Computed values

formula & symmetry & system & functional & remark & result & experiment \\
\hline
Al5InSb6 & P31m & - & PBE+D4 & doubtful: it includes the strain energy of another functional's geometry & ΔH$_f$ -0.06 eV/atom & - \\
In$_2$TeSe & Cm, no. 8 & isolated sheet, 1 layer thick & r2SCAN+D3(BJ) & doubtful & VBM depth below vacuum 5.95 eV & - \\
AlBN2 & P3m1 & (11-20) surface, 7.2 Å film & HSE06@PBE & - & electron affinity 2.18 eV & - \\
molybdenum mononitride (MoN) & P6$_3$/mmc, no. 194 & (11$\bar{2}$0) surface plane, 5.6 Å thin film & DFT (PBE) & - & computed bandgap 0.00 eV & bulk MoN (hexagonal, ordered, P63mc): band gap 0 eV (a metal, no gap) \\
thortveitite-type indium disilicate & - & neutral oxygen vacancy (site 2 of 3), 33-atom simulation cell, with respect to the elemental phases & MACE-MPA-0+D3(BJ) (machine-learned potential) & - & defect formation energy 5.62 eV & - \\
CsRbRe$_2$N$_4$F$_4$ & C2, no. 5 & - & revTPSS & doubtful & effective mass of electrons 0.47 m_e & - \\
BaSrZrTiO6 & Pmm2 & - & SevenNet-0 (machine-learned potential) & - & bulk modulus 125 GPa & - \\
Se & Cmmm & - & PET-OMat-S (machine-learned potential) & - & V/N 22.8 Å³ per atom & Se (P21/c): volume 30.13 Å³/atom (diffraction) \\
LaRhSi3 & I4mm & (100) surface, 4.3 Å film & DFT (PBEsol) & - & mean density of states in a window of roughly ±0.2 eV centred on E$_F$ 0.682 states/eV per atom & - \\
stishovite (silicon dioxide) & - & (0 0 1) surface plane, 4.0 Å thin film & DFT (PBE) & - & VBM depth below vacuum 7.02 eV & SiO2 (amorphous): ionisation energy 9.4 eV \\
NiIn4 & Ccce & (110) surface, 10.9 Å film & DFT (PBEsol) & - & mean nearest-neighbour distance 2.549 Å; height difference between the highest and lowest nuclei in the film 9.076 Å; shortest interatomic distance d$_{min}$ 2.516 Å & - \\
cristobalite-type boron phosphate & I$\bar{4}$, no. 82 & neutral boron self-interstitial, 30-atom simulation cell, with respect to the elemental phases & SCAN & doubtful: it includes the strain energy of another functional's geometry & defect formation energy 4.07 eV & - \\
In$_4$Te$_2$SeS & P3m1, no. 156 & tellurium-site bismuth (site 1 of 2), -1% biaxial strain in the (0001) plane (indexed on the ordered cell), 1 in 8 & PBE+D3 & doubtful: the moment doesn't fit the electron count, so bands are partly filled on this k-mesh & total spin moment m$_s$ of the cell 0.556 μB; maximum spin magnetic moment on a single atom 0.304 μB & - \\
GeSi$_5$ & Cm, no. 8 & neutral oxygen at an interstitial site, calculated in a cell of 36 atoms & DFT (r2SCAN) & - & maximum atomic displacement in the host lattice 0.337 Å & - \\
alpha-lithium gallium oxide & R$\bar{3}$m, no. 166 & - & MACE-MPA-0 (machine-learned potential) & - & bulk modulus 125 GPa & - \\
Ca3Au & Pnma & - & DFT (r2SCAN) & - & a 7.768 Å; cell parameter along the b axis 10.02 Å; lattice parameter c 6.803 Å; density 3.979 g/cm³; mean nearest-neighbour distance 3.004 Å; shortest interatomic distance d$_{min}$ 2.959 Å & a = 7.795, b = 10, c = 6.78 Å (diffraction, on the paper's own axes) \\
LiCoAs & P4/nmm & neutral Co vacancy, 24-atom cell & SCAN & doubtful & mean density of states in a window of roughly ±0.4 eV centred on E$_F$ 0.508 states/eV per atom & - \\
Al$_2$TeSe & - & selenium-site bismuth in a sheet, 1 out of 12 & PBE+D3 & - & total spin moment m$_s$ of the cell 1 μB; maximum spin magnetic moment on a single atom 0.523 μB & - \\
NbMn & - & (010) film, about 11 Å thick ({110} on the underlying cubic axes) & DFT (PBE) & - & mean density of states in a window of roughly ±0.2 eV centred on E$_F$ 1.036 states/eV per atom; spin polarization ratio near the Fermi energy 13.35 %; maximum spin magnetic moment on a single atom 1.834 μB & - \\
MgCdTe2 & R3m & (11-20) surface, 4.6 Å film & HSE06@PBE & - & computed minimum direct energy gap 3.108 eV & - \\
Th2SiGeO8 & I-4m2 & - & r2SCAN+D3(BJ) & - & average high-frequency dielectric constant 3.613; polarization-averaged long-wavelength refractive index 1.901; double refraction (n$_e$ − n$_o$) 0.064 & - \\
hafnium titanate (HfTiO$_4$) & Pmn2$_1$, no. 31 & (1 0 0) surface plane, 3.9 Å thin film & hybrid DFT (HSE06) & - & computed bandgap 5.90 eV & HfTiO4 (orthorhombic, Pbcn): optical gap 3.42 eV (nanostructure, nanocrystalline sputtered film, allowed indirect transition, optical transmission) \\
Au6Ag & C2/m & (001) surface, 6.4 Å film & PET-OMAD-S (machine-learned potential) & - & E$_{surf}$ 1.22 J/m² & - \\
KLi$_2$PS$_4$ & I$\bar{4}$2m, no. 121 & - & HSE06@PBE & - & computed largest E$_g$ near the Fermi energy 3.511 eV; computed energy of the lowest unoccupied state relative to the highest occupied state 3.511 eV & - \\
4H-zinc(II) sulfide(11$\bar{2}$0) & - & 5.7 Å thin film & DFT (LDA) & doubtful: it includes the strain energy of another functional's geometry & E$_{surf}$ 0.67 J/m² & - \\
Pb6S3SeTe2 & P2/m & - & DFT (LDA) & doubtful: the gap is so narrow that the bands may be inverted & hole effective mass (harmonic mean over directions) 0.116 m_e & - \\
hafnium dioxide (HfO$_2$) & P4$_2$/nmc, no. 137 & (1 0 0) surface plane, 7.1 Å thin film & vdW-DF-cx & - & VBM depth below vacuum 5.82 eV & - \\
Sr$_2$RuNbO$_6$ & I4/m, no. 87 & neutral oxygen vacancy (6-fold site), calculated in a cell of 30 atoms & HSE03 & - & total spin moment m$_s$ of the cell 3 μB; maximum spin magnetic moment on a single atom 0.771 μB & - \\
WC-type niobium mononitride & P$\bar{6}$m2, no. 187 & - & DFT (PBE) & - & V/N 10.9 Å³ per atom & volume 10.44 Å³/atom (diffraction) \\
ZrSn$_2$GeO$_8$ & I$\bar{4}$, no. 82 & neutral oxygen vacancy (next to 2 Sn and 1 Zr), 24-atom simulation cell, with respect to the elemental phases & DFT (LDA) & doubtful: it includes the strain energy of another functional's geometry & defect formation energy 3.72 eV & - \\
rutile rhodium dioxide(1 0 0) & - & 4.5 Å thin film & DFT (PBE) & - & computed bandgap 0.00 eV & - \\
WMoN$_2$(11$\bar{2}$0) & P3m1, no. 156 & 4.3 Å thin film & DFT (LDA) & - & computed bandgap 0.00 eV & - \\